Computed values

[DFT-PBE] MoAg (Cmmm, no. 65), under uniaxial strain of +2% in the [001] direction: density of states within about 0.2 eV of the Fermi level = 0.681 states/eV per atom, mean Fermi velocity = 5.568 10⁵ m/s
[DFT (LDA)] ScSbSeTe₂, 2D sheet (remark: doubtful): electron affinity = 4.05 eV
[DFT-PBEsol] ordered Ga₀.₅Sc₀.₅N (P4̄m2, no. 115): density = 4.625 g/cm³, mean distance to the nearest neighbour = 2.005 Å, lattice constant a = 3.310 Å, lattice constant c = 4.676 Å, shortest distance from Ga to another atom = 1.983 Å
[PBE+D3(BJ)] beta-bismuth monoiodide (C2/m, no. 12): volume = 39.4 Å³ per atom [lab value: volume = 39.78 Å³/atom (diffraction)]
[DFT-r2SCAN] SnGeHf2O6, sheet, +1.5% biaxial strain in its plane: mean electron effective mass = 1.07 electron masses
[DFT-PBE] Cd₂AsCl (P3m1, no. 156): volume = 31.1 Å³ per atom
[r²SCAN+rVV10] Mo3S5Te, sheet (remark: doubtful): ionization potential = 5.43 eV
[DFT-PBEsol] Zn₆SSe₃Te₂ (P3m1, no. 156): hole mass (harmonic mean over directions) = 0.236 m_e